Simulation summary

DFT (r2SCAN) gives Mo2GaC MAX phase (#194) (+2% biaxial strain in (0001), no Poisson relaxation) (remark: without LO-TO splitting) an ω_max(Γ) of 566 cm^-1.

DFT (PBEsol) gives zircon-type ScVO4 (I41/amd) (remark: without LO-TO splitting) an ω_max(Γ) of 923 cm^-1. Measurements on it find a highest zone-centre phonon of 914.2 cm⁻¹ (powder, Raman).

DFT (PBEsol) gives Ti4WMo3C4 (R3m) (remark: without LO-TO splitting) an ω_max(Γ) of 726 cm^-1.

DFT (PBEsol) predicts that orthorhombic TiCu4Al (#65) (remark: without LO-TO splitting) has an ω_max(Γ) of 315 cm^-1.

DFT (r2SCAN) gives InAl2NAs2 (I-4m2) (+2% biaxial strain in the (001) plane) (remark: without LO-TO splitting) an ω_max(Γ) of 446 cm^-1.

DFT (PBEsol) predicts that trigonal Li4Se3S (#156) (remark: without LO-TO splitting) has an ω_max(Γ) of 343 cm^-1.

DFT (r2SCAN) predicts that rhombohedral NaBa2AgBr6 (#146) (pressure: 0.5 GPa) (remark: without LO-TO splitting) has an ω_max(Γ) of 176 cm^-1.

DFT (r2SCAN) gives rhombohedral CaCdPH (#166) (cell parameters taken from CaZnPH) (remark: without LO-TO splitting) an ω_max(Γ) of 1260 cm^-1.

DFT (r2SCAN) predicts that orthorhombic LaBiAl2O6 (#44) (remark: without LO-TO splitting) has an ω_max(Γ) of 763 cm^-1.

SevenNet-0 (machine-learned potential) predicts that rhombohedral MgPbF6 (#148) (remark: without LO-TO splitting) has an ω_max(Γ) of 538 cm^-1.

DFT (PBEsol) predicts that cubic ScIrCo4 (#216) (remark: without LO-TO splitting) has an ω_max(Γ) of 360 cm^-1.

DFT (r2SCAN) predicts that trigonal Mn2Ga2Ge (#164) (remark: without LO-TO splitting) has an ω_max(Γ) of 250 cm^-1.

SevenNet-l3i5 (machine-learned potential) predicts that rhombohedral Nb2Ti3Mn (#166) (remark: doubtful: it relaxed to a cell whose proportions differ from the given one's by over 8%; without LO-TO splitting) has an ω_max(Γ) of 315 cm^-1.

rVV10 predicts that Ge3S3SeTe2 (P31m) (remark: without LO-TO splitting) has an ω_max(Γ) of 308 cm^-1.

MACE-MPA-0 (machine-learned potential) gives hexagonal ZrTa2GaC2 (#186) (remark: without LO-TO splitting) an ω_max(Γ) of 575 cm^-1.

PET-OMat-S (machine-learned potential) predicts that rhombohedral Ca2Pd3Si (#166) (under biaxial strain of +2% in the (11-20) plane) (remark: without LO-TO splitting) has an ω_max(Γ) of 238 cm^-1.

DFT (PBEsol) gives orthorhombic InAl4N5 (#44) (remark: without LO-TO splitting) an ω_max(Γ) of 765 cm^-1.

DFT (PBEsol) predicts that HfMo2Si2C5 (P3m1) (remark: without LO-TO splitting) has an ω_max(Γ) of 775 cm^-1.

DFT (PBEsol) gives monoclinic LaYMo2N6 (#6) (uniaxial strain ε = -1.2% along [001]) (remark: without LO-TO splitting) an ω_max(Γ) of 931 cm^-1.

optB88-vdW predicts that rhombohedral Ca2TeI2 (#166) (cell parameters taken from Sr2TeI2) (remark: without LO-TO splitting) has an ω_max(Γ) of 197 cm^-1.

PET-OMat-S (machine-learned potential) gives orthorhombic Sc2Ru4BCSi2 (#38) (remark: without LO-TO splitting) an ω_max(Γ) of 537 cm^-1.

PET-MAD-S 1.6 (machine-learned potential) predicts that W2PtPd3 (Pmm2) (remark: without LO-TO splitting) has an ω_max(Γ) of 222 cm^-1.

PET-OMat-S (machine-learned potential) predicts that cubic BaMoO3 (uniaxial strain ∥ [001]: +1%, transverse dimensions constant) (remark: without LO-TO splitting) has an ω_max(Γ) of 463 cm^-1.

MACE-MPA-0 (machine-learned potential) gives Ti2WNi (Fm-3m) (+1% uniaxial strain along [001]) (remark: without LO-TO splitting) an ω_max(Γ) of 196 cm^-1.

PET-OMat-S (machine-learned potential) gives orthorhombic BaCdSn (#44) (remark: without LO-TO splitting) an ω_max(Γ) of 116 cm^-1.

PET-MAD-S 1.6 (machine-learned potential) gives monoclinic VW2N3 (#8) (remark: without LO-TO splitting) an ω_max(Γ) of 588 cm^-1.

DFT (r2SCAN) predicts that hexagonal MgZn2Se3 (#186) (remark: without LO-TO splitting) has an ω_max(Γ) of 337 cm^-1.

PET-OMat-S (machine-learned potential) predicts that rhombohedral Sr3Bi2 (#148) (remark: without LO-TO splitting) has an ω_max(Γ) of 131 cm^-1.

DFT (PBEsol) predicts that triclinic MnIn2S2Se2 (#1) (cell parameters taken from MnGa2S2Se2) (remark: without LO-TO splitting) has an ω_max(Γ) of 338 cm^-1.

PET-MAD-S 1.6+D3(BJ) (machine-learned potential) gives rhombohedral Ga7P2Sb5 (#160) (remark: without LO-TO splitting) an ω_max(Γ) of 359 cm^-1.

SG4 gives cubic FrCdCl3 (#221) ([110]–[001] shear strain: +2.25%) (remark: without LO-TO splitting) an ω_max(Γ) of 223 cm^-1.

PET-OMAD-S (machine-learned potential) gives Ta2Zr2CN (P3m1) (remark: without LO-TO splitting) an ω_max(Γ) of 610 cm^-1.